Calculated properties

Formula & Space group & System & Theory & Computed band gap [eV] & measured \\
\hline
cubic antiperovskite Ca$_3$GeO & - & ε_[001] = -0.75%, uniaxial & BEEF-vdW & 0.00 & unstrained Ca3GeO (Imma): band gap = 0.8 eV (powder, diffuse reflectance) \\
BaAl$_2$AgGe & I4mm, No. 107 & - & MS2 & 0.00 & - \\
TaMoB2 & Amm2 & - & DFT-LDA & 0.00 & - \\
Rh$_3$Pd$_2$PtO$_6$ & C2/m, No. 12 & - & HSE12s & 0.00 & - \\
MgHfRuAu & F$\bar{4}$3m, No. 216 & in the MgHfRuRh lattice & HSE & 0.00 & - \\
Hf$_4$AgC$_2$S & P$\bar{6}$m2, No. 187 & - & HSE03 & 0.00 & - \\
CsNaLiTaS$_4$ & I$\bar{4}$, No. 82 & under 4 GPa pressure & HSE & 3.53 & - \\
MgHgSeTe & P3m1, No. 156 & - & HSE & 0.53 & - \\